Calculated properties

Formula & Space group & System & Functional & Remark & Incompressibility [GPa] & measured \\
\hline
TiZrC$_{2}$ & #123 & - & DFT-PBE & - & 229 & - \\
HgZnSSe & Pmm2 & - & DFT-PBEsol & - & 63 & - \\
Fe & #225 & - & PET-OMat-S (machine-learned potential) & - & 107 & Fe (bcc, Im-3m): bulk modulus = 168 GPa \\
Al$_{5}$P$_{2}$As$_{3}$ & #160 & - & PET-OMat-S (machine-learned potential) & - & 73 & - \\
In$_{4}$PAs$_{2}$Sb & #25 & - & PET-OMat-S (machine-learned potential) & - & 46 & - \\
Ba$_{2}$CaMoO$_{6}$ & #87 & - & PET-OMAD-S (machine-learned potential) & - & 116 & - \\
Sc2I3Br3 & R3 & - & PBE+D3(BJ) & - & 14 & - \\
Ga5As4Sb & Cm & - & MACE-MPA-0 (machine-learned potential) & - & 57 & - \\
Sc$_{2}$InGaO$_{6}$ & #187 & - & SevenNet-0 (machine-learned potential) & - & 163 & - \\
Sb2S3 & R-3m & - & DFT (LDA) & - & 51 & Sb2S3 (Pnma): bulk modulus = 27.2 GPa (300 K, synchrotron powder XRD) \\
Zn₃SSeTe & P3m1, #156 & - & SevenNet-0 (machine-learned potential) & - & 56 & - \\
TaRuO$_{4}$ & #65 & - & PET-OMat-S (machine-learned potential) & - & 215 & - \\
fluorite-type SnO2 & Fm-3m & - & r²SCAN+rVV10 & - & 245 & SnO2 (P42/mnm): bulk modulus = 205 GPa \\
RhNiAl$_{2}$ & #123 & - & MACE-MPA-0 (machine-learned potential) & - & 182 & - \\
LiLaCdAs$_{2}$ & #47 & - & DFT-PBEsol & - & 65 & - \\
Bi$_{4}$AsO$_{4}$Br & #12 & - & SevenNet-l3i5 (machine-learned potential) & - & 39 & - \\
β-Li$_{3}$Sb & - & using the Li$_{3}$Bi cell parameters & SCAN & doubtful: the result may have an error that comes from the set-up or the analysis & 27 & - \\
VZrTi$_{2}$Si$_{8}$ & #38 & - & PET-MAD-S 1.6 (machine-learned potential) & - & 131 & - \\
SnSiO$_{4}$ & #20 & using the GeSiO$_{4}$ cell parameters & DFT-r2SCAN & - & 21 & - \\
Hf$_{2}$CN & #123 & - & DFT-PBE & - & 251 & - \\
InGa2AlO6 & Cm & - & DFT-PBEsol & - & 157 & - \\
gray Se & - & - & DFT-PBEsol & doubtful: it relaxed to a cell whose proportions differ from the given one's by over 8% & 29 & bulk modulus = 9.1 GPa (hexagonal, 298 K) \\
TaNbCo$_{6}$Al$_{4}$ & #25 & - & PET-OMat-S (machine-learned potential) & - & 166 & - \\
ThPb$_{2}$ & #129 & - & DFT-PBEsol & - & 68 & - \\
half-Heusler ZrPdSn & - & - & MS2 & - & 132 & - \\
Ga$_{4}$SbAs$_{3}$ & #215 & - & MACE-MPA-0 (machine-learned potential) & - & 54 & - \\
GaAlP$_{2}$ & #31 & - & PET-MAD-S 1.6 (machine-learned potential) & - & 81 & - \\
NbW$_{3}$Se$_{8}$ & #187 & - & GFN1-xTB (tight binding) & - & 54 & - \\
L12 Pt$_{3}$Ga & #221 & - & DFT-PBE & - & 216 & - \\
MgSnN$_{2}$ & #156 & - & DFT-PBEsol & - & 123 & - \\
L12 YAl$_{3}$ & - & - & optB88-vdW & - & 72 & - \\
YSc$_{2}$N$_{3}$ & #164 & - & DFT-PBE & - & 182 & - \\